DFT results

Experimentally, unstrained LaCl3 (Y(OH)3 type, P63/m) has a = 7.48, c = 4.38 Å. Experimentally, unstrained LaCl3 (hexagonal, P63/m) has a density of 3.842 g/cm³ (293 K). GGA-PBE predicts that hexagonal lanthanum chloride (-1.6% isotropic strain within the (0001) plane) has a unit-cell edge length a of 7.471 angstrom, a unit-cell parameter c of 4.434 angstrom, a mass density of 3.800 g/cm³, an average nearest-neighbor distance ⟨d$_{NN}$⟩ of 2.945 angstrom, a shortest Cl–neighbor distance in the first coordination shell of 2.945 angstrom and a largest Cl–ligand distance in the first coordination shell of 3.448 angstrom.

GGA-PBE gives zinc silicon nitride (space group P3m1) (+1.5% isotropic strain within the (0001) plane) a unit-cell edge length a of 3.119 angstrom, a unit-cell parameter c of 5.238 angstrom, a mass density of 4.572 g/cm³, an average nearest-neighbor distance ⟨d$_{NN}$⟩ of 1.802 angstrom, a shortest Zn–neighbor distance in the first coordination shell of 1.969 angstrom and a largest Zn–ligand distance in the first coordination shell of 2.130 angstrom.

In experiments on unstrained SiC (4H, P63mc), a = 3.081, c = 10.085 Å and the density is 3.22 g/cm³ (298 K, from lattice parameters). GGA-PBEsol gives 4H-SiC (space group P63mc) (+0.8% biaxial strain in the (11-20) plane) a unit-cell edge length a of 3.100 angstrom, a unit-cell parameter c of 10.18 angstrom, a mass density of 3.162 g/cm³, an average nearest-neighbor distance ⟨d$_{NN}$⟩ of 1.893 angstrom, a shortest Si–neighbor distance in the first coordination shell of 1.892 angstrom and a largest Si–ligand distance in the first coordination shell of 1.911 angstrom.

GGA-PBEsol gives V$_{13}$Ni$_3$ (space group P4/mmm) a unit-cell edge length a of 5.787 angstrom, a unit-cell parameter c of 5.919 angstrom, a mass density of 7.024 g/cm³ and an average nearest-neighbor distance ⟨d$_{NN}$⟩ of 2.522 angstrom.

rev-vdW-DF2 gives Ge2SbGaTe5 (space group P3m1) a unit-cell edge length a of 4.194 angstrom, a unit-cell parameter c of 16.71 angstrom, a mass density of 6.359 g/cm³, an average nearest-neighbor distance ⟨d$_{NN}$⟩ of 2.926 angstrom, a shortest Ge–neighbor distance in the first coordination shell of 2.930 angstrom and a largest Ge–ligand distance in the first coordination shell of 3.000 angstrom.

GGA-PBE predicts that MgCd$_2$O$_3$ (space group P$\bar{3}$m1) (+2% isotropic strain within the (0001) plane) has a unit-cell edge length a of 3.307 angstrom, a unit-cell parameter c of 7.986 angstrom, a mass density of 6.523 g/cm³, an average nearest-neighbor distance ⟨d$_{NN}$⟩ of 2.296 angstrom, a shortest Cd–neighbor distance in the first coordination shell of 2.374 angstrom and a largest Cd–ligand distance in the first coordination shell of 2.400 angstrom.

GGA-PBEsol predicts that Si$_5$Ge$_3$Sn$_2$ (space group R3m) has a unit-cell edge length a of 3.997 angstrom, a unit-cell parameter c of 50.28 angstrom, a mass density of 4.266 g/cm³, an average nearest-neighbor distance ⟨d$_{NN}$⟩ of 2.437 angstrom, a shortest Ge–neighbor distance in the first coordination shell of 2.396 angstrom and a largest Ge–ligand distance in the first coordination shell of 2.633 angstrom.

GGA-PBEsol predicts that ZrTaCu$_2$ (space group P4mm) (P = 2 GPa) has a unit-cell edge length a of 4.429 angstrom, a unit-cell parameter c of 9.434 angstrom, a mass density of 10.75 g/cm³, an average nearest-neighbor distance ⟨d$_{NN}$⟩ of 2.677 angstrom, a shortest Zr–neighbor distance in the first coordination shell of 2.698 angstrom and a largest Zr–ligand distance in the first coordination shell of 3.266 angstrom.

GGA-PBE gives Hf$_3$TiN$_4$ (space group I4/mmm) (-1.2% isotropic strain within the (001) plane) a unit-cell edge length a of 4.428 angstrom, a unit-cell parameter c of 8.993 angstrom, a mass density of 12.04 g/cm³, an average nearest-neighbor distance ⟨d$_{NN}$⟩ of 2.214 angstrom, a shortest N–neighbor distance in the first coordination shell of 2.214 angstrom and a largest N–ligand distance in the first coordination shell of 2.249 angstrom.

GGA-PBE predicts that CoNi$_4$Si$_{10}$ (space group Immm) has a unit-cell edge length a of 3.838 angstrom, a unit cell dimension b of 5.396 angstrom, a unit-cell parameter c of 19.19 angstrom, a mass density of 4.803 g/cm³ and an average nearest-neighbor distance ⟨d$_{NN}$⟩ of 2.329 angstrom.

Experimentally, TaRuSi (orthorhombic TiFeSi type, Ima2) has a = 7.132, b = 11.292, c = 6.547 Å (300 K, powder XRD, on the paper's own axes). r²SCAN predicts that TaRuSi (space group Ima2) (+2% isotropic strain within the (001) plane) has a unit-cell edge length a of 7.408 angstrom, a unit cell dimension b of 11.37 angstrom, a unit-cell parameter c of 6.354 angstrom, a mass density of 11.54 g/cm³, an average nearest-neighbor distance ⟨d$_{NN}$⟩ of 2.519 angstrom and a shortest Ta–neighbor distance in the first coordination shell of 2.580 angstrom.

GGA-PBEsol gives TaWCo$_6$ (space group P$\bar{6}$m2) (-1% uniaxial deformation along [0001]) a unit-cell edge length a of 5.081 angstrom, a unit-cell parameter c of 4.025 angstrom, a mass density of 13.25 g/cm³, an average nearest-neighbor distance ⟨d$_{NN}$⟩ of 2.453 angstrom, a shortest W–neighbor distance in the first coordination shell of 2.520 angstrom and a largest W–ligand distance in the first coordination shell of 2.542 angstrom.